{"compound": "Ba3NbCr2O9", "space_group": "P-3m1, trigonal", "method": "r2SCAN", "lattice parameter a [angstrom]": 5.635, "c-axis lattice parameter [angstrom]": 6.917}
{"compound": "InTeS", "space_group": "Cmcm, orthorhombic", "method": "r2SCAN", "lattice parameter a [angstrom]": 3.993, "lattice constant b [angstrom]": 14.23, "c-axis lattice parameter [angstrom]": 5.646}
{"compound": "YCoAl5", "space_group": "P4/mmm, tetragonal", "system": "Fe_Co center, dopant: Fe, 16.7%", "method": "r2SCAN", "lattice parameter a [angstrom]": 4.182, "c-axis lattice parameter [angstrom]": 6.838, "average distance from the dopant site to its 8 nearest neighbors [angstrom]": 2.443, "relative variation of the volume per atom [%]": 0.138}
{"compound": "Ca3AsClBr2", "space_group": "P4/mmm, tetragonal", "system": "Se_As center, 1 of 4 replaced", "method": "r2SCAN", "lattice parameter a [angstrom]": 5.815, "c-axis lattice parameter [angstrom]": 5.925, "average distance from the dopant site to its 6 nearest neighbors [angstrom]": 2.989, "relative variation of the volume per atom [%]": -0.697}
{"compound": "RhCuAl2", "space_group": "Fm-3m", "system": "Sn substituting for Al, 1 in 16", "method": "r2SCAN", "lattice parameter a [angstrom]": 5.985, "average distance from the dopant site to its 8 nearest neighbors [angstrom]": 2.667, "relative variation of the volume per atom [%]": 1.871}
{"compound": "La5Ru2Sn", "space_group": "Fmmm, orthorhombic", "method": "PBEsol", "lattice parameter a [angstrom]": 11.17, "lattice constant b [angstrom]": 11.19, "c-axis lattice parameter [angstrom]": 14.00}
{"compound": "Fe6CoPt", "space_group": "I4/mmm, tetragonal", "system": "Cu_Pt center, 1 of 4 replaced", "method": "PBEsol", "lattice parameter a [angstrom]": 5.722, "c-axis lattice parameter [angstrom]": 5.704, "average distance from the dopant site to its 8 nearest neighbors [angstrom]": 2.422, "relative variation of the volume per atom [%]": -1.635}
{"compound": "Mg3ZnSe4", "space_group": "P-43m", "method": "r2SCAN", "lattice parameter a [angstrom]": 5.878}
{"compound": "Hf2Co6B", "space_group": "P4/mmm", "method": "r2SCAN", "lattice parameter a [angstrom]": 3.812, "c-axis lattice parameter [angstrom]": 7.297}
{"compound": "LiH2AsOF6", "space_group": "Imma, orthorhombic", "system": "Mg_Li center, 1 of 4 replaced", "method": "HSE06", "lattice parameter a [angstrom]": 7.687, "lattice constant b [angstrom]": 10.56, "c-axis lattice parameter [angstrom]": 6.329, "average distance from the dopant site to its 6 nearest neighbors [angstrom]": 2.034, "relative variation of the volume per atom [%]": 1.491}
{"compound": "ilmenite-type zinc metatitanate", "space_group": "R-3, rhombohedral", "system": "Se_Zn center, 1 of 8 replaced", "method": "r2SCAN", "lattice parameter a [angstrom]": 5.122, "c-axis lattice parameter [angstrom]": 13.96, "average distance from the dopant site to its 6 nearest neighbors [angstrom]": 2.461, "relative variation of the volume per atom [%]": 2.105}
{"compound": "TlHgAsS3", "space_group": "Cmce, orthorhombic", "method": "PBEsol", "lattice parameter a [angstrom]": 8.152, "lattice constant b [angstrom]": 9.114, "c-axis lattice parameter [angstrom]": 15.94, "expt.": "a = 8.123, b = 9.135, c = 16.188 Å (diffraction, on the paper's own axes)"}
{"compound": "ScZrSi", "space_group": "P-62m, hexagonal", "method": "r2SCAN", "lattice parameter a [angstrom]": 7.355, "c-axis lattice parameter [angstrom]": 3.772}
{"compound": "CsPbSb", "space_group": "Cmc21", "method": "HSE06", "lattice parameter a [angstrom]": 4.654, "lattice constant b [angstrom]": 8.032, "c-axis lattice parameter [angstrom]": 14.03, "ρ [g/cc]": 5.848, "mean NN distance [angstrom]": 3.262, "average distance d_avg from Pb to the 3 nearest atoms [angstrom]": 3.022}
{"compound": "Ni7Ge4", "space_group": "P-6m2, hexagonal", "method": "r2SCAN", "lattice parameter a [angstrom]": 3.937, "c-axis lattice parameter [angstrom]": 9.928}
{"compound": "Ga5NPAs3", "space_group": "Cm, monoclinic", "method": "r2SCAN", "lattice parameter a [angstrom]": 12.64, "lattice constant b [angstrom]": 3.827, "c-axis lattice parameter [angstrom]": 9.333}